crystal & space group & case & theory & result & experimental value \\
\hline
IrAsS & Pca21 & - & r2SCAN & modulus of elasticity in shear 123 GPa; tensile modulus 300 GPa & - \\
Ho$_{3}$Pd$_{8}$Sb$_{4}$ & Pm$\bar{3}$m & - & r2SCAN & mean atomic volume 19.4 A^3/atom & - \\
ULi$_2$F$_8$ & P-1, triclinic & ISPIN = 1 & r²SCAN+rVV10 & density 5.02 g/cc; cohesive energy 4.86 eV atom⁻¹ & - \\
BaMoO3Br2 & P3m1 & - & r²SCAN+rVV10 & density 3.76 g/cc; energy relative to the most stable decomposition products 169 meV per atom; cohesive energy 4.94 eV atom⁻¹ & - \\
Li2CoNi3Ge2 & P-4m2 & - & r2SCAN & E$_{form}$ -0.29 eV atom⁻¹ & - \\
Cs$_{2}$HgSnPo$_{4}$ & I$\bar{4}$2m & - & r²SCAN+rVV10 & E$_{form}$ -0.58 eV atom⁻¹ & - \\
Ti3O3(BO3) & P63/m & - & PBE & density 3.81 g/cc; energy relative to the most stable decomposition products 113 meV per atom; cohesive energy 6.78 eV atom⁻¹; N(E$_{F}$) 0.48 per eV per atom & - \\
Fe$_{3}$CrO$_{6}$ & R3 & transition: Curie & r²SCAN linear response & linear-response Curie–Weiss temperature Θ$_{CW}$ -945 K; width of the magnon spectrum calculated by linear response 134 meV; spin stiffness D from linear-response theory 1901 meV Å² & - \\
NbI$_{3}$Br & C2 & - & r²SCAN+rVV10 & total magnetic moment per atom 0.00 Bohr magnetons per atom & - \\
CsRbMg$_{2}$F$_{6}$ & Fm$\bar{3}$m & - & r2SCAN & density 4.51 g/cc; energy relative to the most stable decomposition products 34 meV per atom; cohesive energy 4.49 eV atom⁻¹ & - \\
Ru$_{7}$B$_{6}$P & P$\bar{6}$ & - & r2SCAN & total magnetic moment per atom 0.00 Bohr magnetons per atom & - \\
ScW$_{3}$OsB$_{5}$ & Cmcm & - & r2SCAN & incompressibility 311 GPa & - \\
CsCuMg2Se3 & P42/mmc & - & HSE06 & calculated E$_{g}$ (direct) 1.80 eV & - \\
Nd$_{5}$Sb$_{3}$ & P6$_{3}$/mcm & - & PBE & E$_{form}$ -0.98 eV atom⁻¹ & - \\
NaLi$_{3}$TiO$_{4}$ & P$\bar{4}$3m & - & r²SCANh & E$_{form}$ -2.37 eV atom⁻¹ & - \\
Sc$_{3}$CNF$_{2}$ & R3m & - & r²SCAN+rVV10 & total magnetic moment per atom 0.00 Bohr magnetons per atom & - \\
ZnPtSeO$_{6}$ & P312 & - & r2SCAN & mean atomic volume 10.6 A^3/atom & - \\
Ba2ZnF6 & I4/mmm & - & r²SCAN+rVV10 & mean atomic volume 14.8 A^3/atom & - \\
MoSCl & F-43m & - & HSE06+D3 & total magnetic moment per atom 0.00 Bohr magnetons per atom & - \\
B2 YAu & Pm-3m & - & PBE & density 10.13 g/cc; energy relative to the most stable decomposition products 29 meV per atom; cohesive energy 4.49 eV atom⁻¹; N(E$_{F}$) 0.56 per eV per atom & - \\
BOF (boron oxyfluoride) & Amm2 & - & r2SCAN & E$_{form}$ -2.70 eV atom⁻¹ & B3O3F3 (phase not stated): formation enthalpy -2454 kJ/mol, or -2.826 eV/atom (298.15 K, solution calorimetry) \\
P$_{2}$S$_{3}$ (diphosphorus trisulfide) & I2$_{1}$3 & spin polarisation off & r2SCAN & E$_{form}$ -0.10 eV atom⁻¹ & P2S3 (phase not stated): formation enthalpy -19.2 kcal/mol (relative to white phosphorus) \\
RbKS & P4/nmm & - & r2SCAN & density 2.57 g/cc; energy relative to the most stable decomposition products 34 meV per atom & - \\
TcMn$_{6}$Ir$_{6}$ & Immm & - & r2SCAN & E$_{form}$ -0.40 eV atom⁻¹ & - \\
double perovskite Ca$_{2}$FeOsO$_{6}$ & - & transition: Curie & PBE force theorem & Curie-Weiss temperature Θ$_{CW}$ from force-theorem exchange parameters -766 K; magnon bandwidth W (force theorem) 283 meV; force-theorem spin wave stiffness coefficient 585 meV Å² & - \\
AlAsO$_{4}$ (aluminum arsenate) & C222$_{1}$ & - & r2SCAN & total magnetic moment per atom 0.00 Bohr magnetons per atom & - \\
Rb2ThF6 & P-62m & - & r2SCAN & mean atomic volume 17.3 A^3/atom & volume 17.29 Å³/atom (diffraction) \\
CaHgSi & P6$_{3}$/mmc & - & r²SCAN+rVV10 & modulus of elasticity in shear 39 GPa; tensile modulus 96 GPa & - \\
NaInF$_{4}$ & P2$_{1}$/c & - & r2SCAN & E$_{form}$ -2.89 eV atom⁻¹ & - \\
MgMnTiVO6 & P1 & - & r2SCAN & calculated electronic band gap 0.77 eV & - \\
TlAgS$_{2}$ & Pna2$_{1}$ & - & r²SCAN+rVV10 & incompressibility 57 GPa & - \\
K2NiPdF6 & Fm-3m & - & r2SCAN & calculated electronic band gap 1.68 eV & - \\